Simulation summary

PBE+D3(BJ) predicts that a substitutional chlorine impurity at the sulfur site (ClS) in trigonal MoSSe (P-3m1, trigonal) (1 of 8 replaced) has a calculated widest gap near the Fermi level of 0.461 eV and a calculated gap between filled and empty levels of 0.000 eV. Experiment gives MoSSe (Janus 1H monolayer, P3m1) an optical gap of 1.75 eV (monolayer, 77 K, photoluminescence). PBE gives a (11-20) film of CaAl2Si2 (about 8 Å thick, with Mg for the outermost Ca) a calculated smallest direct gap of 0.264 eV. PBE predicts that zinc-blende indium phosphide (110) (F-43m, cubic) (d_slab = 12.6 Å) has a calculated band gap of 1.0 eV. In the lab, bulk InP (zincblende, F-43m) shows a band gap of 1.34 eV (300 K, direct). r2SCAN predicts that the (11-20) surface of Y2ScGaN4 (R3m) (8.2 Å film) has an electron affinity of 2.1 eV. PBEsol gives a substitutional phosphorus impurity at the arsenic site (PAs) in rhombohedral B2AsSb (R3m, rhombohedral) (1 of 16 replaced) a lattice constant a of 3.540 Å, a lattice constant c of 17.38 Å, a mean distance from the doped site to its 4 nearest neighbours of 2.032 Å and a change in volume per atom of -0.463 %. PBE+D3(BJ) predicts that zinc-blende cadmium telluride (110) (d_slab = 4.7 Å) has an ionization energy of 5.4 eV. In experiments on the (110) surface of CdTe (F-43m), the ionisation energy is 5.78 eV ((110) face, photothreshold). LDA predicts that monoclinic ordered InSe0.5S0.5 (C2/m, monoclinic) has a hole mass (harmonic mean over directions) of 0.251 m_e, a shear modulus (Hill average) of 20.58 GPa, a Young's modulus (Hill average) of 53.21 GPa and a Poisson's ratio (Hill average) of 0.293. PBEsol gives tetragonal IrNiAs (P4/nmm, tetragonal) a density of states within about 0.4 eV of the Fermi level of 0.261 states/eV per atom. HSE06@PBE gives cubic zinc telluride (110) (F-43m, cubic) (d_slab = 15.0 Å) an ionization energy of 5.6 eV. Experimentally, the (110) surface of ZnTe (F-43m) has an ionisation energy of 5.75 eV ((110) face). PBE predicts that triclinic In2ScGaAl4O12 (P1, triclinic) has a mean electron effective mass of 0.35 m_e. rigid-ion Morse (force field) gives monoclinic magnesium metasilicate (100) (C2/m, monoclinic) (d_slab = 18.5 Å) a surface energy of 0.9 J/m2. PBEsol gives trigonal BeMgO2 (11-20) (P3m1, trigonal) (d_slab = 6.1 Å) (remark: doubtful: it includes the strain energy of another functional's geometry) a surface energy of 1.2 J/m2. PBEsol predicts that hexagonal Hf3Rh3SiGe2 (P-6, hexagonal) has a volume of 16 Å³/atom. PET-MAD-S 1.6 (machine-learned potential) predicts that rhombohedral ordered ZnS0.5Se0.5 (11-20) (R3m, rhombohedral) (d_slab = 4.0 Å) has a surface energy of 0.4 J/m2. PBEsol predicts that orthorhombic indium monosulfide (001) (Pnnm, orthorhombic) (d_slab = 3.9 Å) has a surface energy of 0.2 J/m2. MACE-MPA-0 (machine-learned potential) predicts that a neutral tantalum vacancy (VTa) (4-fold site) in orthorhombic Ta5Ge3 (Fmmm, orthorhombic) (32-atom simulation cell, Ta-rich chemical potentials) has a formation energy of 1.2 eV. r2SCAN predicts that a nanosheet of yttrium monochloride has a work function of 4.6 eV. revPBE gives a neutral phosphorus vacancy (VP) in tetragonal ordered InP0.5As0.5 (P-4m2, tetragonal) (pure-element reservoirs, 32-atom supercell) (remark: doubtful: it includes the strain energy of another functional's geometry) a formation energy of 2.4 eV. PBEsol gives a substitutional palladium impurity at the platinum site (PdPt) in orthorhombic PtSn4 (Ccce, orthorhombic) (x_Pd = 16.7%) a density of states within about 0.4 eV of the Fermi level of 0.395 states/eV per atom. r2SCAN gives N substituting for C in ZnSiCS (R3m) (1 in 7) a substitution energy of -2.1 eV. optB86b-vdW predicts that substitutional ruthenium (RuPd) in face-centered cubic palladium (1 of 27 replaced) (remark: doubtful: it includes the strain energy of another functional's geometry) has a substitution energy of 0.7 eV. LAK gives a neutral cadmium vacancy (VCd) in rhombohedral Li4PdCdIn2 (R3m, rhombohedral) (32 atoms per supercell) a density of states within about 0.4 eV of the Fermi level of 0.318 states/eV per atom. PET-OMAD-S (machine-learned potential) gives In4AlAsP3Sb (P1) a bulk modulus of 59 GPa. PBE+D3(BJ) predicts that Ba3SrF4Cl4 (I4mm) has a hole mass (harmonic mean over directions) of 1.833 m_e.